DFT (PBEsol) gives Hf3Ru2Ga in P4/mmm an atomic volume of 17.0 Å³ per atom.
optB88-vdW gives AuAg₄ in Immm, #71 an atomic volume of 17.7 Å³ per atom.
r²SCAN+D4 gives Cd₂InGa₃O₈ in R3̄m, #166 an atomic volume of 11.9 Å³ per atom.
EAM (force field) gives Pt₅Al in P4/mmm, #123 an atomic volume of 15.1 Å³ per atom.
OFR2 predicts that MgLaAgGe₂ in F222, #22 has an atomic volume of 20.9 Å³ per atom.
rMS-RPBEl gives Al2O3 in R3m (-1.2% biaxial strain in the (10-10) plane) an atomic volume of 9.2 Å³ per atom. Measurements on unstrained Al2O3 (R-3c) find a volume of 8.47 Å³/atom (diffraction).
LAK predicts that TiVInC in P63mc has an atomic volume of 14.6 Å³ per atom.
DFT (PBEsol) gives Sc₂O₂Te in P3̄m1, #164 an atomic volume of 15.5 Å³ per atom.
BLYP gives CaLaNi in I4mm, #107 an atomic volume of 28.5 Å³ per atom.
rigid-ion Morse (force field) gives ZrGeO4 in Cmmm (-0.75% uniaxial strain along [100]) an atomic volume of 11.0 Å³ per atom. Experiment gives unstrained ZrGeO4 (I41/a) a volume of 10.41 Å³/atom (diffraction).
PBEsol0+SOC gives PbSn2ZnSe2S2 in Cm an atomic volume of 25.9 Å³ per atom.
DFT (PBEsol) predicts that Sr₂HgO₃ in I4/mmm, #139 has an atomic volume of 16.0 Å³ per atom.
MACE-MPA-0 (machine-learned potential) predicts that TaNbCN in Pmn2₁, #31 has an atomic volume of 11.0 Å³ per atom.
N12 predicts that Ti₂WPd in P4/mmm, #123 has an atomic volume of 15.5 Å³ per atom.
LAK gives SrPdP in P6̄m2, #187 an atomic volume of 22.9 Å³ per atom.
MS1 predicts that KAgRbIrH₆ in F4̄3m, #216 has an atomic volume of 14.1 Å³ per atom.